| crystal | symmetry | system | experiment | method | remark | calculated band gap [eV] |
|---|---|---|---|---|---|---|
| NiFe | C2, No. 5 | - | - | DFT (PBEsol) | - | 0.00 |
| NaLiTaNbO6 | R3 | - | - | RPBE | - | 3.15 |
| Hf2TiSnS8 | P2/m, No. 10 | two-dimensional crystal, 1 ML | - | HSE06 hybrid DFT | - | 1.33 |
| W3Mo2 | - | slab cut parallel to the (100) plane, thickness ≈ 13 Å, indexed as {211} in the underlying cubic cell, Ru substituted for the outermost W | - | r2SCAN+rVV10 | - | 0.00 |
| BaNCSCl | P21/m, No. 11 | (010)-oriented surface, 4.6 Å slab | - | HSE06@PBE | - | 5.36 |
| C11b Cr2Al | I4/mmm, No. 139 | (100)-oriented surface, 7.3 Å slab | - | DFT (PBEsol) | doubtful | 0.00 |
| PtPdSe2S2 | Pc, No. 7 | two-dimensional crystal, thickness of 2 layers | - | DFT (PBEsol) | - | 0.50 |
| O3-sodium cobalt oxide | - | (11-20)-oriented surface, 7.2 Å slab | - | r2SCAN meta-GGA | - | 0.41 |
| GeSi2 | P3m1 | (11-20) surface, 3.9 Å film, hydrogen-capped | - | HSE06@PBE | - | 2.84 |
| Ba2N2C2S2ICl | Pm, No. 6 | - | - | revPBE | - | 4.08 |
| gamma-tellurium dioxide | - | - | TeO2 (P41212): optical gap = 3.69 eV (from a Tauc plot for an indirect gap, at room temperature, by diffuse reflectance, on a powder) | HSE06@PBE | - | 4.05 |
| WMo3Se3S3Te2 | Pm | - | - | HSE06@PBE | - | 1.10 |